First-principles data

1. Ga5AlN6 in Cm, monoclinic, +1.6% biaxial strain parallel to (001): GFN1-xTB (tight binding) volume 13.1 Å³ per atom
2. InAl6Sb5As2 in Imm2, orthorhombic: GGA-PBEsol volume 28.1 Å³ per atom
3. Pb2HfTiO6 in I4/m: PET-OMat-S (machine-learned potential) volume 13.3 Å³ per atom
4. HfZr3Nb2N6 in P3m1, -1% biaxial strain in the (0001) plane: PET-OMat-S (machine-learned potential) volume 11.6 Å³ per atom
5. NbAs (niobium monoarsenide) in P63/mmc, hexagonal: r²SCAN volume 17.6 Å³ per atom [lab value: NbAs (I41md): volume 17.39 Å³/atom (diffraction)]
6. Ca4ZnBi in P4mm, tetragonal: r²SCAN volume 32.5 Å³ per atom
7. SrGa2Al2 in Imm2, orthorhombic: MACE-MPA-0 (machine-learned potential) volume 21.7 Å³ per atom
8. K2SnBr6 in Fm-3m, at 2 GPa: DFT-LDA volume 27.8 Å³ per atom
9. Hf3ZrN4 in I4/mmm, tetragonal, -1.2% biaxial strain parallel to (110): PET-OMat-S (machine-learned potential) volume 11.6 Å³ per atom
10. TiSn2O6 in C2, monoclinic: r²SCAN volume 12.7 Å³ per atom
11. CdI2-type iron dibromide in P-3m1, trigonal: rev-vdW-DF2 volume 24.2 Å³ per atom [lab value: volume 25.63 Å³/atom (293 K, diffraction)]
12. CSi7 in Amm2, orthorhombic, +1.2% biaxial strain parallel to (100): DFT-LDA volume 17.1 Å³ per atom
13. Sr2HfTiO6 in P4/mmm, tetragonal, 12 GPa: PET-MAD-S 1.6+D3(BJ) (machine-learned potential) volume 12.1 Å³ per atom
14. WC-type MoN in P-6m2, +2.4% biaxial strain in the (0001) plane: vdW-DF-cx volume 10.3 Å³ per atom [lab value: unstrained MoN (P63mc): volume 10.01 Å³/atom (diffraction)]
15. CdHgTe2 in R3m: r²SCAN volume 35.4 Å³ per atom
16. Ni2AlAs in Pmc21, orthorhombic, +3% biaxial strain parallel to (100): GGA-PBEsol volume 13.3 Å³ per atom